{"compound": "Ba2OTe", "space_group": "I4/mcm", "experiment": "Ba2OTe (P4/nmm): volume 31.49 Å³/atom (200 K, diffraction)", "method": "r²SCAN+rVV10", "average volume per atom [Å³ per atom]": 30.8}
{"compound": "rhombohedral Y₂UO₅", "space_group": "R3̄m", "method": "r²SCAN", "average volume per atom [Å³ per atom]": 13.6}
{"compound": "rhombohedral tetraphosphorus nonaoxide", "space_group": "R3m", "method": "r²SCAN+D4", "average volume per atom [Å³ per atom]": 24.2}
{"compound": "KAcS2", "space_group": "P63/mmc", "method": "HSE", "average volume per atom [Å³ per atom]": 31.4}
{"compound": "elpasolite Cs₂NaLuF₆", "method": "r²SCAN", "average volume per atom [Å³ per atom]": 18.0}
{"compound": "trigonal silicon diarsenide", "space_group": "P3̄m1", "experiment": "SiAs2 (Pa-3): volume 18.21 Å³/atom (diffraction)", "method": "r²SCAN+rVV10", "average volume per atom [Å³ per atom]": 18.2}
{"compound": "hexagonal EuZnSn", "space_group": "P6₃/mmc", "method": "r²SCAN", "average volume per atom [Å³ per atom]": 26.2}
{"compound": "tetragonal mercury", "space_group": "I4/mcm", "experiment": "Hg (P21/c): volume 45.13 Å³/atom (diffraction)", "method": "r²SCAN", "average volume per atom [Å³ per atom]": 29.1}
{"compound": "trigonal vanadium monoxide", "space_group": "P3m1", "experiment": "VO (Fm-3m): volume 8.74 Å³/atom (diffraction)", "method": "r²SCAN+U+rVV10", "average volume per atom [Å³ per atom]": 10.2}
{"compound": "hexagonal CaPt₅", "space_group": "P6/mmm", "method": "r²SCAN+rVV10", "average volume per atom [Å³ per atom]": 17.9}
{"compound": "cubic GdAgPb₆", "space_group": "Fm3̄m", "method": "r²SCAN", "average volume per atom [Å³ per atom]": 28.5}
{"compound": "monoclinic Mg₄N₂S", "space_group": "P2/m", "method": "r²SCAN", "average volume per atom [Å³ per atom]": 15.4}
{"compound": "cubic MnNi₃N", "space_group": "Pm3̄m", "method": "GGA-PBE", "average volume per atom [Å³ per atom]": 10.9}
{"compound": "orthorhombic Mn₂OCl₂", "space_group": "F222", "method": "r²SCAN", "average volume per atom [Å³ per atom]": 20.3}
{"compound": "rhombohedral FeCrF₆", "space_group": "R3̄", "method": "r²SCAN+U", "average volume per atom [Å³ per atom]": 12.0}
{"compound": "cubic NaGdAg₆O₈", "space_group": "Pm3̄", "method": "r²SCAN", "average volume per atom [Å³ per atom]": 13.5}
{"compound": "PbI2", "space_group": "I4/mmm", "experiment": "PbI2 (R-3m): volume 41.84 Å³/atom (diffraction)", "method": "GGA-PBE", "average volume per atom [Å³ per atom]": 43.4}
{"compound": "MgMoO4", "space_group": "F-43m", "experiment": "MgMoO4 (C2/m): volume 13.23 Å³/atom (293 K, diffraction)", "method": "r²SCAN", "average volume per atom [Å³ per atom]": 25.9}
{"compound": "hexagonal VCrGeC", "space_group": "P6₃mc", "method": "GGA-PBE", "average volume per atom [Å³ per atom]": 11.6}
{"compound": "RbEuBr3", "space_group": "Pnma", "method": "r²SCAN", "average volume per atom [Å³ per atom]": 38.2}
{"compound": "Ca2BrCl3", "space_group": "I212121", "method": "r²SCAN+rVV10", "average volume per atom [Å³ per atom]": 26.2}
{"compound": "tetragonal CsCrTe₂", "space_group": "I4̄m2", "method": "r²SCAN", "average volume per atom [Å³ per atom]": 37.8}
{"compound": "trigonal Sc₂BPS₆", "space_group": "P3̄", "method": "r²SCAN+rVV10", "average volume per atom [Å³ per atom]": 20.1}
{"compound": "tetragonal NbRh₂Be", "space_group": "P4/mmm", "method": "r²SCAN", "average volume per atom [Å³ per atom]": 13.1}